formula  symmetry  system  functional  remark  mean atomic volume [Å³/atom]  experiment
HgCdSSe  R3m, No. 160  -  PW91  -  27.6  -
Ti2SnBa3O9  P4/mmm, No. 123  ε_biax = -1% in the (100) plane  r²SCAN+D3(BJ)-ATM  -  12.9  -
Ba3NAs  Pm-3m, No. 221  ε_[111] = +0.5%, uniaxial  DFT (LDA)  -  30.1  -
GaAu5  R32, No. 155  ε_biax = +1% in the (11-20) plane  DFT-PBEsol  -  16.9  -
Ti5C2N3  I4/mmm, No. 139  -  MACE-MPA-0 (machine-learned potential)  -  9.9  -
AlGa2N3  P3m1, No. 156  ε_[11-20] = +3%, uniaxial  DFT (LDA)  -  11.0  -
AlB3P4  P-6m2, No. 187  -  MACE-MPA-0+D3(BJ) (machine-learned potential)  doubtful: it relaxed to a cell whose proportions differ from the given one's by over 8%  15.6  -
AlScO3  R3, No. 146  ε_biax = -1.5% in the (0001) plane  DFT-PBEsol  -  9.8  unstrained AlScO3 (Pnma): volume = 9.30 Å³/atom (283 K, diffraction)
BaZnCd2O4  P4/mmm  -  MACE-MPA-0 (machine-learned potential)  -  15.6  -
TiZrN  Cmmm, No. 65  ε_[010] = -2%, uniaxial  DFT-PBE  -  14.1  -
CrAgS2  R3m, No. 160  ε_biax = -2% in the (0001) plane  PET-OMat-S (machine-learned potential)  -  18.0  unstrained CrAgS2 (R3m): volume = 17.93 Å³/atom (4 K, diffraction)
CuAl  P2_1/m, No. 11  -  PET-MAD-S 1.6 (machine-learned potential)  -  13.5  CuAl (C2/m): volume = 14.03 Å³/atom (diffraction)
Al4YBN6  P3m1, No. 156  external pressure of 6 GPa  PET-OMat-S (machine-learned potential)  -  10.7  -
GaInAg2S4  I-4, No. 82  ε_[001] = -2.4%, uniaxial  PBE+D3(BJ)  -  22.8  -
WTiO5  Pmn2_1, No. 31  ε_[010] = -1%, uniaxial  DFT-PBE  -  13.4  -
monoclinic In2Ge2O7  -  ε_[001] = +2.4%, uniaxial  DFT (r2SCAN)  -  13.1  unstrained In2Ge2O7 (C2/m): volume = 12.73 Å³/atom (300 K, diffraction)
NiPd2PtSi4  Pm, No. 6  ε_biax = -1.6% in the (001) plane  DFT-PBE  -  14.2  -
IrCo2Si6  Immm  -  PW91  -  13.9  -
PbCdCl4  P4/mmm  -  DFT (LDA)  -  24.2  -
Zr2HfGeO8  R-3m, No. 166  -  DFT-PBEsol  -  10.4  -
SnAg2BaSe4  I222, No. 23  ε_[001] = -3%, uniaxial  MACE-MPA-0+D3(BJ) (machine-learned potential)  -  26.7  unstrained SnAg2BaSe4 (I222): volume = 27.81 Å³/atom (298 K, diffraction)
half-Heusler MgLiP  F-43m, No. 216  ε_[110] = -0.5%, uniaxial  PET-OMat-S (machine-learned potential)  -  18.0  -
ZnCd2MgS4  P3m1, No. 156  -  DFT (r2SCAN)  -  23.2  -
hexagonal LaCl3  P6_3/m, No. 176  ε_biax = -2.4% in the (0001) plane  DFT-PBEsol  -  25.0  -
AlInPAs  P3m1, No. 156  -  DFT (r2SCAN)  -  24.2  -
Fe5Co4Pt2Ni3  P4mm  -1.5% uniaxial strain along [001]  SevenNet-l3i5 (machine-learned potential)  doubtful: it relaxed to a cell whose proportions differ from the given one's by over 8%  11.9  -
Ni7Pd  P2/m, No. 10  ε_biax = +1.5% in the (001) plane  MEAM (force field)  -  11.8  -
SrTi2SnO6  Fm-3m  -  MACE-MPA-0 (machine-learned potential)  -  12.3  -
Pt3Cu5  P-6m2, No. 187  -  DFT-PBEsol  -  13.6  -
SnHfSi2O8  I-4m2, No. 119  ε_[001] = -0.5%, uniaxial  DFT-PBEsol  -  10.8  -
In5ScN6  Cm  -  DFT-PBE  -  15.8  -
alpha-GaN  -  ε_biax = +3.6% in the (0001) plane  Stillinger-Weber (force field)  -  12.0  unstrained GaN (P63mc): volume = 11.52 Å³/atom (diffraction)